Calculated properties

Calculations on ZrS₂Br₂ [C2/m] with vdW-DF-C09 yield an E_form of -1.60 eV/atom.

Calculations on GaSb [R-3m] with PET-OMAD-S (machine-learned potential) yield an E_form of -0.05 eV/atom. In experiments on GaSb (F-43m), the formation enthalpy is -41.9 kJ/mol.

With rev-vdW-DF2, we obtain for scandium(III) sulfide (Sc₂S₃) [Fddd] (remark: doubtful: it includes the strain energy of another functional's geometry) an E_form of -2.10 eV/atom. In experiments on it, the formation enthalpy is -1171.5 kJ/mol (298 K).

Calculations on YGaSe₂ [Pm] with mBEEF (remark: doubtful: it includes the strain energy of another functional's geometry) yield an E_form of -1.31 eV/atom.

With PET-OMat-S+D3(BJ) (machine-learned potential), we obtain for Na₂PdS₂ [Immm] an E_form of -0.94 eV/atom.

Calculations on TiPtZnIn [F-43m] with r²SCAN yield an E_form of -0.48 eV/atom.

Calculations on SrAg₂PtGe [I4mm] with r²SCAN yield an E_form of -0.41 eV/atom.

Calculations on Zr₆HfAl [P-6m2] with r²SCAN yield an E_form of -0.12 eV/atom.

Calculations on scandium oxybromide (ScOBr) [Imma] with rVV10 yield an E_form of -2.88 eV/atom.

Calculations on NaAlS2 [C2] with r²SCAN yield an E_form of -1.37 eV/atom.

Calculations on Au3Zn [P4/mmm] with vdW-DF-cx yield an E_form of -0.12 eV/atom.

Calculations on Lu₃AgO₆ [P-1] with rev-vdW-DF2 (remark: doubtful: it includes the strain energy of another functional's geometry) yield an E_form of -2.89 eV/atom.

With PBEsol, we obtain for CsKLi₂Cl₄ [Cmmm] an E_form of -1.71 eV/atom.

Calculations on Cd₂ICl₃ [Cm] with PET-OMat-S (machine-learned potential) (remark: doubtful: it includes the strain energy of another functional's geometry) yield an E_form of -1.11 eV/atom.

Calculations on Sc2InAlN4 [Pm] with LDA (remark: doubtful: it includes the strain energy of another functional's geometry) yield an E_form of -1.63 eV/atom.

With r²SCAN+rVV10, we obtain for Ti₃Mn [Immm] an E_form of -0.10 eV/atom.